Task: estimate the optB88-vdW result for Zn$_{2}$PN$_{3}$ (space group No. 36).
Answer: average volume per atom 10.7 A^3/atom

Task: estimate the r2SCAN+U result for MnAl2O4 spinel (space group Fd-3m) (remark: in its own antiferromagnetic order).
Answer: magnetization M 0.00 μB per atom

Task: estimate the vdW-DF3-opt2 result for KCN (space group Pmmn) (remark: in the model cell's axes, which needn't be the real crystal's).
Answer: elastic modulus C$_{11}$ 29.7 GPa, elastic modulus C$_{12}$ 3.1 GPa, elastic modulus C$_{13}$ 22.9 GPa, elastic modulus C$_{33}$ 44.0 GPa, elastic modulus C$_{44}$ 2.5 GPa and elastic modulus C$_{66}$ 4.2 GPa

Q: What does PBE+D3 give for PdGa (space group No. 198)?
A: The formation energy per atom is -0.69 eV/atom.
In experiments on it, the formation enthalpy is -143 kJ/mol (give or take 0.024, by high-temperature direct synthesis calorimetry).

Q: What does LAK give for CsCdInTe3 (space group C2/c)?
A: The formation energy per atom is -0.84 eV/atom.

Task: estimate the DFT-HSE06 result for RbOs2O6 (space group Fd-3m).
Answer: Os spin moment 1.06 μB

Q: What does r2SCAN+rVV10 give for kamiokite (Fe$_{2}$Mo$_{3}$O$_{8}$)?
A: The lattice parameter a is 5.763 Å and the unit cell dimension c is 9.849 Å.
In the lab, Fe2Mo3O8 (P63mc) shows a = 5.781, c = 10.06 Å (kamiokite).

Task: estimate the B3LYP result for zirconium nickel tin half-Heusler.
Answer: calculated minimum vertical gap between the valence and conduction bands 1.64 eV
In experiments on it, the smallest direct gap is 1.0 eV (half-Heusler, single crystal, optical reflectivity with Kramers-Kronig analysis).

Task: estimate the MS2 result for Tl3TaS4 (space group I-43m).
Answer: lattice parameter a 7.688 Å
When Tl3TaS4 (I-43m) is measured, a = 7.67 Å (diffraction).

Q: What does DFT-HSE06 give for CsTa3O6(SeO3)2 (space group P-3m1, no. 164)?
A: The calculated bandgap energy is 4.21 eV.

Task: estimate the BLYP result for URu2Si2 (space group I4/mmm, no. 139).
Answer: average volume per atom 17.4 A^3/atom
Experimentally, it has a volume of 17.16 Å³/atom (diffraction).

Task: estimate the mTASK result for wurtzite magnesium telluride (lattice parameters and atomic positions from r2SCAN+rVV10).
Answer: calculated minimum vertical gap between the valence and conduction bands 5.52 eV
Experiment gives it a band gap of 3.49 eV (β, wurtzite, direct).

Task: estimate the DFT-PBE result for alpha-WB (space group I41/amd).
Answer: isotropic shear modulus 202 GPa, polycrystalline Young's modulus E 507 GPa, ν$_{iso}$ 0.254, elastic modulus C$_{11}$ 558 GPa, elastic modulus C$_{12}$ 235 GPa and elastic modulus C$_{13}$ 234 GPa
Experimentally, WB (β, orthorhombic Bf CrB-type, Cmcm) has a Young's modulus of 608 GPa.

Q: What does BLYP give for BaMn$_{2}$P$_{2}$ (space group No. 139)?
A: The average volume per atom is 21.5 A^3/atom.
In the lab, it shows a volume of 21.29 Å³/atom (diffraction).

Task: estimate the rVV10 result for barium magnesium fluoride (space group No. 36).
Answer: formation energy per atom -3.89 eV/atom

Task: estimate the r2SCANh result for Na$_{2}$In$_{2}$GeS$_{6}$ (space group No. 9).
Answer: calculated minimum vertical gap between the valence and conduction bands 3.47 eV
As measured, it has a band gap of 3.17 eV (powder, 298 K, UV-vis diffuse reflectance).